NbSn2SSe5, free-standing 2D crystal, biaxially strained in plane by -2%; DFT-PBE; density of states N(E) averaged over approximately E_F ± 0.2 eV: 0.218 states/eV per atom; strain energy: 7.752 meV per atom; average in-plane stress (tensile positive): -1.496 N/m
MnFe3N (space group #123); DFT-PBE; density of states N(E) averaged over approximately E_F ± 0.2 eV: 1.120 states/eV per atom; spin polarization around the Fermi energy: -33.20 %; largest atomic spin magnetic moment: 2.943 μ_B
Pt2CuAl (space group P4/mmm), -1.5% uniaxial strain along [110]; DFT-PBEsol; density of states N(E) averaged over approximately E_F ± 0.2 eV: 0.197 states/eV per atom; Fermi velocity averaged over the Fermi surface: 5.758 10⁵ m/s; strain energy: 2.508 meV per atom; uniaxial stress (tension positive): -3.945 GPa
AlB2-type TaB2 (space group P6/mmm); DFT-PBEsol; density of states N(E) averaged over approximately E_F ± 0.2 eV: 0.328 states/eV per atom; Fermi velocity averaged over the Fermi surface: 8.869 10⁵ m/s; G_H: 215.8 GPa; aggregate Young's modulus Y (VRH): 528.4 GPa; elastic modulus C11: 628.6 GPa; elastic modulus C12: 149.1 GPa [experiment: shear modulus 228 GPa (powder), Young's modulus 550 GPa]
rock-salt LuTe; revPBE; density of states N(E) averaged over approximately E_F ± 0.2 eV: 0.600 states/eV per atom; Fermi velocity averaged over the Fermi surface: 7.608 10⁵ m/s
TiAl2 (space group #65), +2.25% [001] uniaxial strain; DFT-PBE; density of states N(E) averaged over approximately E_F ± 0.2 eV: 0.437 states/eV per atom; strain energy: 3.754 meV per atom; uniaxial stress (tension positive): 3.366 GPa
Li2AlPTe (space group #123), cell parameters taken from Li2GaPTe; DFT-r2SCAN; density of states N(E) averaged over approximately E_F ± 0.2 eV: 0.175 states/eV per atom
In2O (space group #224); DFT-PBE; density of states N(E) averaged over approximately E_F ± 0.2 eV: 0.578 states/eV per atom
Hf4ZrN5 (space group #166), +0.5% [11-20] uniaxial strain; DFT-PBEsol; density of states N(E) averaged over approximately E_F ± 0.2 eV: 0.328 states/eV per atom; strain energy: 0.270 meV per atom; uniaxial stress (tension positive): 1.673 GPa
Ni2InSb (space group #31); DFT (LDA); density of states N(E) averaged over approximately E_F ± 0.2 eV: 0.358 states/eV per atom
VS2, sheet; WC; density of states N(E) averaged over approximately E_F ± 0.2 eV: 0.520 states/eV per atom; spin polarization around the Fermi energy: -11.38 %; largest atomic spin magnetic moment: 0.697 μ_B
MoReS2Se2 (space group P-6m2); rev-vdW-DF2; density of states N(E) averaged over approximately E_F ± 0.2 eV: 0.390 states/eV per atom
CuInO2 (space group P4mm); PBE+D3; density of states N(E) averaged over approximately E_F ± 0.2 eV: 0.301 states/eV per atom
TaNbN2 (space group #59), under 10 GPa; optB88-vdW; density of states N(E) averaged over approximately E_F ± 0.2 eV: 0.411 states/eV per atom
Mg3SnSe2Te2 (space group #47); DFT-PBEsol (remark: doubtful); density of states N(E) averaged over approximately E_F ± 0.2 eV: 0.068 states/eV per atom
sudburyite (PdSb) (space group #194), ε_biax = +3% in the (10-10) plane; DFT-PBE; density of states N(E) averaged over approximately E_F ± 0.2 eV: 0.466 states/eV per atom; average in-plane stress (σ_xx + σ_yy)/2 (tensile > 0): 3.088 GPa